DFT results

We ran rev-vdW-DF2 on Ge2Ga2S5 (space group P-3m1) and found that its V/N is 19.3 A^3/atom.

When ordered GaTe0.5Se0.5 (space group P3m1) (P3m1 ordering, 33% unlike pairs) is calculated with MACE-MPA-0+D3(BJ) (machine-learned potential), the V/N is 26.9 A^3/atom.

When LiCa5Ag5Sn (space group Imm2) is calculated with HSE06, the V/N is 25.0 A^3/atom.

When CoAl3 (space group P63/mmc) (+1.5% [0001] uniaxial strain) is calculated with PET-OMat-S (machine-learned potential), the V/N is 14.3 A^3/atom.

We ran vdW-DF-C09 on Mn2Rh3P (space group P-3m1) and found that its V/N is 13.2 A^3/atom.

We ran PBEsol on Mg2In4AlZnSn4 (space group I222) (ε_biax = -0.5% in the (010) plane) and found that its V/N is 24.2 A^3/atom.

We ran r2SCAN on Mg2TaN3 (space group C2/c) (+0.75% [010] uniaxial strain) and found that its V/N is 12.3 A^3/atom.

We ran HSE06 on MgCd2SSe2 (space group Imm2) and found that its V/N is 26.8 A^3/atom.

When CrB3 (space group R-3m) is calculated with SCAN+rVV10, the V/N is 7.8 A^3/atom.

We ran WC on WNi2 (space group I4/mmm) and found that its V/N is 12.1 A^3/atom.

When RbIrSbO6 (space group P312) is calculated with PBEsol (remark: doubtful), the V/N is 16.9 A^3/atom.

When Hf4NbMoSe6Te6 (space group P1) is calculated with rVV10, the V/N is 27.5 A^3/atom.

We ran r2SCAN on RbPbCl3 (space group R-3) (ε_biax = +1.6% in the (11-20) plane) and found that its V/N is 36.8 A^3/atom.

When CdCuZn2O4 (space group P2/m) is calculated with PBEsol, the V/N is 10.6 A^3/atom.

We ran optB88-vdW on tetragonal CsO2 (space group I4/mmm) (ε_biax = +1.2% in the (001) plane) and found that its V/N is 23.1 A^3/atom. Measurements on unstrained CsO2 (I4/mmm) find a volume of 24.55 Å³/atom (diffraction).

We ran PBEsol on Y5LiIn4 (space group P4/mmm) and found that its V/N is 25.1 A^3/atom.